How well do first-principles methods describe YbOCl (R-3m)?

Net moment. Calculations give 0.333 μB/atom with r2SCAN+rVV10. Measurements give 0.5667 μB (saturation moment per atom, layered trigonal R-3m, single crystal, in a saturating field, in the basal plane, 1.8 K, vibrating sample magnetometry).

Formation energy. Calculations give -3.067 eV/atom with r2SCAN and -3.15 eV/atom with r2SCAN+rVV10. In the lab it is -229.9 kcal/mol, or -3.323 eV/atom (formation enthalpy, 298.15 K), -962.1 kJ/mol, or -3.324 eV/atom (formation enthalpy, powder, average of published experimental values) and -954.6 kJ/mol, or -3.298 eV/atom (formation enthalpy, powder, 298 K, oxide melt drop solution calorimetry).

Lattice constant a. Calculations give 3.684 Å with HSE06+D3. Experiment gives 3.723 Å (powder X-ray diffraction), 3.726 Å (SmSI type) and 3.725 Å (powder, X-ray diffraction).

Lattice constant c. Calculations give 27.38 Å with r2SCAN+D3(BJ) and 27.91 Å with HSE06+D3. Experiment gives 27.78 Å (powder X-ray diffraction) and 27.84 Å (powder, X-ray diffraction).